Simulation summary

We ran r²SCAN+rVV10 on CuF₁₂Sb₂ in P1̄, #2 and found that its volume is 12.7 Å³/atom.

When O₃Sn₂ in R3̄, #148 is calculated with r²SCAN+rVV10, the volume is 16.8 Å³/atom.

We ran r²SCAN on O₉Sc₄Sr₃ in R3, #146 and found that its volume is 13.7 Å³/atom.

When Pt₈Ta in I4/mmm, #139 is calculated with r²SCAN, the volume is 15.4 Å³/atom.

We ran r²SCAN+rVV10 on RbSc₅Te₈ in C2/m, #12 and found that its volume is 31.4 Å³/atom.

We ran r²SCAN+rVV10 on ordered CdTe₀.₂S₀.₈ in I4̄, #82 and found that its volume is 26.7 Å³/atom.

We ran r²SCAN on Cr2C in Pbcn and found that its volume is 10.6 Å³/atom.

When CoFe₅Ga₂ in R3m, #160 is calculated with r²SCAN, the volume is 11.9 Å³/atom.

When chalcopyrite AgGaSe₂ in I4̄2d, #122 is calculated with r²SCAN, the volume is 24.9 Å³/atom. In the lab, AgGaSe2 (I-42d) shows a volume of 24.42 Å³/atom (diffraction).

When Ca₃Cs₂I₈ in C2/m, #12 is calculated with r²SCAN+rVV10, the volume is 49.2 Å³/atom.

We ran r²SCAN on Ge₃RhSm in I4mm, #107 and found that its volume is 19.2 Å³/atom.

When LiO₂Sc in P4/nmm, #129 is calculated with r²SCAN, the volume is 10.4 Å³/atom.

When Ge₂Se₃ in R3̄m, #166 is calculated with r²SCAN+rVV10, the volume is 22.1 Å³/atom.

We ran r²SCAN+rVV10 on Ag₂GeMgS₄ in Pmn2₁, #31 and found that its volume is 22.0 Å³/atom.

When Fe8Co2Cu in C2/m is calculated with r²SCAN, the volume is 11.6 Å³/atom.

We ran r²SCAN on CsLiSO₃·2H₂O in Cm, #8 and found that its volume is 12.7 Å³/atom. Experiment gives it a volume of 12.84 Å³/atom (diffraction).